First-principles data

CuPt-ordered InAlP2 (R3m) was studied in PBEsol0, where its calculated widest band gap in the vicinity of the Fermi level equals 2.640 eV and its calculated occupied-unoccupied gap equals 2.640 eV. In experiments on Al0.5In0.5P (alloy, F-43m), the smallest direct gap is 2.69 eV (film, 5 K). A neutral S vacancy (next to 1 Cd and 3 Hg) in CdHgS2 (R3m) (28-atom cell) was studied in r2SCAN, where its calculated widest band gap in the vicinity of the Fermi level equals 1.337 eV and its calculated occupied-unoccupied gap equals 1.337 eV. A neutral F vacancy (site 4 of 4) in a sheet of BaPbSn2F8 (supercell of 24 atoms) was studied in PBEsol, where its calculated widest band gap in the vicinity of the Fermi level equals 2.663 eV and its calculated occupied-unoccupied gap equals 1.158 eV. Within PBEsol, rhombohedral Al4C3 (R-3m) is found to have a calculated widest band gap in the vicinity of the Fermi level of 1.239 eV and a calculated occupied-unoccupied gap of 1.239 eV. In experiments on it, the band gap is 2.0 eV (approximate value). Within PBE+D3(BJ), a Cd-on-Ga substitution in InGaSSe (P-6m2) (1/8 substitution) (remark: doubtful: the moment doesn't fit the electron count, so bands are partly filled on this k-mesh) is found to have a calculated widest band gap in the vicinity of the Fermi level of 0.362 eV and a calculated occupied-unoccupied gap of 0.000 eV. SiGe (P3m1) was studied in PBE, where its calculated widest band gap in the vicinity of the Fermi level equals 0.356 eV and its calculated occupied-unoccupied gap equals 0.356 eV. As measured, Si0.5Ge0.5 (alloy, amorphous) has an optical gap of 1.43 eV (film, hydrogenated a-Si,Ge:H, about 50 at.% Ge, magnetron sputtered, Tauc plot). Within PBE+U, a neutral O interstitial in Hf2ZrTiO8 (P-42m) (supercell of 24 atoms) is found to have a calculated widest band gap in the vicinity of the Fermi level of 3.522 eV and a calculated occupied-unoccupied gap of 3.522 eV. Within HSEsol, a neutral N vacancy (site 4 of 4) in GeSi2N4 (Cc) (supercell of 28 atoms) is found to have a calculated widest band gap in the vicinity of the Fermi level of 1.421 eV, a calculated occupied-unoccupied gap of 0.959 eV, a net spin magnetization integrated over the cell of 0.998 Bohr magnetons and a maximum spin magnetic moment on a single atom of 0.148 Bohr magnetons. NaSi2N3 (Cm) was studied in PBE0, where its calculated widest band gap in the vicinity of the Fermi level equals 6.544 eV and its calculated occupied-unoccupied gap equals 6.544 eV. A S-on-F substitution in rutile MgF2 (P42/mnm) (1/16 substitution) was studied in PBEsol, where its calculated widest band gap in the vicinity of the Fermi level equals 3.505 eV and its calculated occupied-unoccupied gap equals 0.779 eV. In the lab, undoped MgF2 (P42/mnm) shows a band gap of 12.2 eV. Within PBE0@PBE, MgZnSe2 (R-3m) is found to have a calculated widest band gap in the vicinity of the Fermi level of 1.840 eV and a calculated occupied-unoccupied gap of 1.840 eV. Li2ZnSnSe4 (I-4) was studied in HSE06@PBE, where its calculated widest band gap in the vicinity of the Fermi level equals 2.310 eV and its calculated occupied-unoccupied gap equals 2.310 eV. In the lab, Li2ZnSnSe4 (monoclinic, Pc) shows a band gap of 1.87 eV. A 2D sheet of Hg6Si2O7 was studied in HSE06@PBE, where its calculated widest band gap in the vicinity of the Fermi level equals 3.510 eV and its calculated occupied-unoccupied gap equals 3.510 eV. A Ga-on-Zn substitution (site 1 of 3) in Zn3InAlO6 (R3m) (1/12 substitution) was studied in PBEsol, where its calculated widest band gap in the vicinity of the Fermi level equals 1.250 eV and its calculated occupied-unoccupied gap equals 0.000 eV. Within WC, 2H-SiC (P63mc) is found to have a calculated widest band gap in the vicinity of the Fermi level of 2.151 eV and a calculated occupied-unoccupied gap of 2.151 eV. Experimentally, SiC (P63mc) has a band gap of 3.33 eV (2H, indirect, exciton gap). Within HSE06+D4, a N-on-O substitution in rosiaite-type CaSb2O6 (doped with 2.08% nitrogen) is found to have a calculated widest band gap in the vicinity of the Fermi level of 3.500 eV, a calculated occupied-unoccupied gap of 3.500 eV, a net spin magnetization integrated over the cell of 1 Bohr magnetons and a maximum spin magnetic moment on a single atom of 0.711 Bohr magnetons. When undoped CaSb2O6 (layered structure, P-31m) is measured, the band gap is 3.6 eV. Within PBEsol, TaNbO5 (Pmc21) is found to have a calculated widest band gap in the vicinity of the Fermi level of 2.685 eV and a calculated occupied-unoccupied gap of 2.685 eV. Al2AsSb (P-4m2) was studied in PBEsol, where its calculated widest band gap in the vicinity of the Fermi level equals 0.640 eV and its calculated occupied-unoccupied gap equals 0.640 eV. Within LAK, a Zn-on-Al substitution (site 2 of 2) in InGaAlAs3 (Pmm2) (doped with 25% zinc) is found to have a calculated widest band gap in the vicinity of the Fermi level of 1.329 eV and a calculated occupied-unoccupied gap of 0.000 eV. Ba2ZrTiO6 (Fm-3m) was studied in HSE06, where its calculated widest band gap in the vicinity of the Fermi level equals 3.784 eV and its calculated occupied-unoccupied gap equals 3.784 eV. Experiment gives Ba2ZrTiO6 (alloy, Pm-3m) a band gap of 3.3 eV (diffuse reflectance). Within LDA, InAlO3 (R3c) is found to have a calculated widest band gap in the vicinity of the Fermi level of 2.571 eV and a calculated occupied-unoccupied gap of 2.571 eV. Within PBEsol, InAl4Sb5 (Cm) is found to have a calculated widest band gap in the vicinity of the Fermi level of 0.821 eV and a calculated occupied-unoccupied gap of 0.821 eV. Within rSCAN, In3AlO6 (R3) is found to have a calculated widest band gap in the vicinity of the Fermi level of 2.396 eV and a calculated occupied-unoccupied gap of 2.396 eV. S substituting for N (next to 1 Al and 5 Sc) in Sc3AlN4 (I4/mmm) (1 in 16) was studied in PBE, where its calculated widest band gap in the vicinity of the Fermi level equals 0.490 eV and its calculated occupied-unoccupied gap equals 0.000 eV. A Se-on-Te substitution (site 1 of 2) in Mo2S3Te (P1) (1/4 substitution) was studied in r2SCAN+rVV10, where its calculated widest band gap in the vicinity of the Fermi level equals 0.744 eV and its calculated occupied-unoccupied gap equals 0.744 eV. InGaP2 (Pm) was studied in HSE06@PBE, where its calculated widest band gap in the vicinity of the Fermi level equals 1.591 eV and its calculated occupied-unoccupied gap equals 1.591 eV. In the lab, Ga0.5In0.5P (alloy, F-43m) shows a band gap of 1.9 eV (298 K, direct, random alloy (disordered Ga/In)). Within HSE06, Co3Zn2O8 (P63mc) is found to have a calculated widest band gap in the vicinity of the Fermi level of 1.713 eV, a calculated occupied-unoccupied gap of 1.713 eV and a maximum spin magnetic moment on a single atom of 0.794 Bohr magnetons. Neutral Al on the Ga site (site 3 of 5) in Ga5AlAs6 (P3m1) (supercell of 36 atoms) was studied in PBE0, where its calculated widest band gap in the vicinity of the Fermi level equals 2.171 eV and its calculated occupied-unoccupied gap equals 2.171 eV. A N-on-O substitution in alpha-quartz SiO2 (P3221) (doped with 5.56% nitrogen) was studied in HSE06@PBE, where its calculated widest band gap in the vicinity of the Fermi level equals 3.722 eV, its calculated occupied-unoccupied gap equals 2.883 eV, its net spin magnetization integrated over the cell equals 1 Bohr magnetons and its maximum spin magnetic moment on a single atom equals 0.283 Bohr magnetons. In the lab, undoped SiO2 (quartz, P3121) shows a band gap of 9.0 eV (approximate). Within PBE+D3, proustite (Ag3AsS3) is found to have a calculated widest band gap in the vicinity of the Fermi level of 0.883 eV and a calculated occupied-unoccupied gap of 0.883 eV. Experimentally, it has an optical gap of 2.01 eV (with the transitions taken as indirect, at an unstated temperature, from a Tauc plot). Within TPSS, HfSi5N8 (I-4) is found to have a calculated widest band gap in the vicinity of the Fermi level of 3.496 eV and a calculated occupied-unoccupied gap of 3.496 eV. Within HSE06+D3(BJ), a neutral Ga vacancy in Ga2AlP3 (Cm) (30-atom cell) is found to have a calculated widest band gap in the vicinity of the Fermi level of 1.161 eV, a calculated occupied-unoccupied gap of 0.463 eV, a net spin magnetization integrated over the cell of 3 Bohr magnetons and a maximum spin magnetic moment on a single atom of 0.292 Bohr magnetons.